First-principles data

| crystal | space group | system | lab value | method | calculated largest energy gap near the Fermi level [eV] | calculated gap between the highest occupied and lowest unoccupied levels [eV] |
|---|---|---|---|---|---|---|
| orthorhombic Ba2WO5 | Pnma | Pb at the W position, 1 in 4 | undoped Ba2WO5 (Pnma): band gap 3.9 eV (powder, UV-vis diffuse reflectance) | revM06 | 5.198 | 5.198 |
| WMo3Se6Te2 | Imm2 | - | - | HSE06 | 1.084 | 1.084 |
| monoclinic magnesium tungsten oxide | - | Se at the O position (next to 1 W), 1 in 16 | undoped MgWO4 (P2/c): band gap 4.95 eV (77 K, excitation threshold of thermally stimulated luminescence) | HISS | 3.435 | 3.435 |
| monoclinic Pb6CdSnS8 | P2/m | - | - | HSE06 | 0.512 | 0.512 |